Calculated properties

Cu₂Cd₃Sn (No. 65) by PET-OMAD-S (machine-learned potential) → average volume per atom 18.1 Å3/atom
Ag₂CoAl₃ (No. 123) by PBEsol → stiffness matrix element C13 111.3 GPa, stiffness matrix element C33 140.8 GPa, stiffness matrix element C44 67.39 GPa, maximum site-projected spin moment 0.568 Bohr magnetons, Poisson's ratio νH in the Hill approximation 0.323, polycrystalline P-wave velocity 5.365 km s⁻¹
FeCo₄In₅ (No. 123), ε_[110] = -0.8%, uniaxial by PBEsol → electronic DOS in a window of about ±0.2 eV centered on the Fermi energy 0.835 states/eV per atom, spin polarization ratio near the Fermi energy -11.48 %, maximum site-projected spin moment 2.224 Bohr magnetons, E_strained − E_unstrained 0.373 meV/atom, uniaxial stress σ (positive in tension) -1.038 GPa
cubic antiperovskite Ba₃SnO, at p = 6 GPa by WC → average volume per atom 28.2 Å3/atom; vs experiment: Ba3SnO (Pm-3m) at ambient pressure: volume 32.34 Å³/atom (diffraction)
SnGeIn₂O₅ (No. 156) by rev-vdW-DF2 (remark: doubtful: the gap is so narrow that the bands may be inverted) → hole effective mass (harmonic mean over directions) 1.077 mₑ
Al₅PAs₃Sb (No. 21), ordered, space group C2, 40% unlike pairs by PBEsol → B0 70 GPa
Cd4Zn2S3Te3 (Cm), +0.5% biaxial strain in the (001) plane by HSE06 → average volume per atom 28.1 Å3/atom
FeCo₃Al₂ (No. 123), +1% [001] uniaxial strain, lateral dimensions fixed by PBEsol → E_strained − E_unstrained 0.941 meV/atom, uniaxial stress σ (positive in tension) 2.873 GPa